DFT results

| Formula | Symmetry | System | Method | Remark | Result | observed |
|---|---|---|---|---|---|---|
| In2TeSe | Cm | - | rev-vdW-DF2 | - | calculated band gap 0.2 eV | - |
| SrZrSeO6 | P312 | on the lattice of SrZrTeO6 | evGW0@r²SCAN | - | calculated band gap 4.2 eV | - |
| tetragonal Ba2Ca2BiTe2Br | I4/mmm | - | LDA | - | calculated band gap 0.5 eV | - |
| tetragonal Cu2AgVTe4 | P-42m | - | PBEsol | - | shear modulus (Hill average) 15.54 GPa; Young's modulus (Hill average) 39.72 GPa; highest zone-centre vibration of the computed cell 280.2 cm⁻¹; Poisson's ratio (Hill average) 0.278; longitudinal speed of sound in a polycrystal 2.840 km/s; transverse speed of sound in a polycrystal 1.574 km/s | - |
| tetragonal MnFe2Al3 | P4/mmm | at 12 gigapascals | PBEsol | - | change in volume -5.825 % | - |
| CuIn | P63/mmc | +1.5% uniaxial strain along [1-100] | HSE06 | doubtful: the k-mesh, or the interpolation on it, may be too coarse | lowest optical phonon at the zone centre (negative if imaginary) 96.21 cm⁻¹ | - |
| KNaCdSnS4 | I-4 | - | LDA | doubtful: it relaxed to a cell whose proportions differ from the given one's by over 8% | formation energy -0.9 eV/atom | - |
| TiSnO4 | I41md | - | HSE06 | - | highest zone-centre vibration of the computed cell 796.1 cm⁻¹; energy of mixing from SnO2 and TiO2 in the P42/mnm structure 42.38 meV/atom | - |
| orthorhombic VNi | Cmmm | - | HSE06 | doubtful: it relaxed to a cell whose proportions differ from the given one's by over 8% | calculated band gap 0.0 eV | - |
| tetragonal AgSbSn | I4mm | - | r2SCAN | - | calculated band gap 0.0 eV | - |
| inverse Heusler Mn2RuSn | F-43m | -1.5% biaxial strain in the (111) plane, other dimensions held | r2SCAN | - | density of states within about 0.2 eV of the Fermi level 0.329 states/eV per atom; mean Fermi velocity 4.791 10⁵ m/s; spin polarisation near the Fermi level 58.65 %; largest spin moment on one atom 3.964 μB; energy relative to the unstrained cell 8.485 meV/atom; mean in-plane stress, positive in tension -6.030 GPa | - |
| trigonal zinc(II) sulfide (ZnS) | P3m1 | +2.4% equibiaxial strain in (0001), other strain components zero | r²SCAN+D3(BJ) | - | mean electronic relative permittivity 5.409; long-wavelength refractive index (mean over directions) 2.326; birefringence (extraordinary less ordinary index) -0.011 | unstrained ZnS (F-43m): electronic permittivity 5.13; unstrained ZnS (phase not stated): refractive index 2.4 (Ag-activated); unstrained ZnS (wurtzite, P63mc): size of the birefringence 0.02 |
| orthorhombic Ta2TiW3 | Cmmm | - | MACE-MPA-0 (machine-learned potential) | - | lowest optical phonon at the zone centre (negative if imaginary) 51.85 cm⁻¹ | - |
| tetragonal SrRu2GeAs | I4mm | - | PET-OMat-S (machine-learned potential) | - | lowest optical phonon at the zone centre (negative if imaginary) 107.2 cm⁻¹ | - |
| VTaNb | I4mm | - | HSE06 | - | volume 16 Å³/atom | - |
| orthorhombic BaHN | Cmcm | - | r2SCAN | - | mean electronic relative permittivity 4.279; long-wavelength refractive index (mean over directions) 2.068 | - |
| chalcopyrite AGS | - | - | WC | without LO-TO splitting | highest zone-center phonon frequency 355 cm-1 | highest zone-centre phonon 368 cm⁻¹ (a transverse E mode) |
| rhombohedral CdInSbS | R3m | - | r2SCAN | - | formation energy -0.5 eV/atom | - |
| monoclinic CaPbTeBr2 | P2/m | - | optB88-vdW | - | calculated band gap 2.0 eV | - |
| monoclinic NiSc2S4 | C2/m | - | r²SCAN+rVV10 | not the ground state; doubtful | mean electron effective mass 5.49 m_e | - |
| tetragonal ScCoAl5 | P4/mmm | - | HSE06 | doubtful: it includes the strain energy of another functional's geometry | formation energy -0.5 eV/atom | - |
| monoclinic K2CdSnS4 | C2 | +1.6% uniaxial strain parallel to [010] | r2SCAN | without LO-TO splitting | highest zone-center phonon frequency 351 cm-1 | - |
| MgNa2SiSe4 | I-42m | - | HSE06 | - | density 3.121 g/cm³; mean distance to the nearest neighbour 2.464 Å; lattice constant a 5.723 Å; lattice constant c 13.46 Å; mean distance from the Na site to its 4 nearest neighbours 2.842 Å | - |
| orthorhombic SrPb4Se5 | Immm | - | PBEsol | - | lowest optical phonon at the zone centre (negative if imaginary) 36.11 cm⁻¹ | - |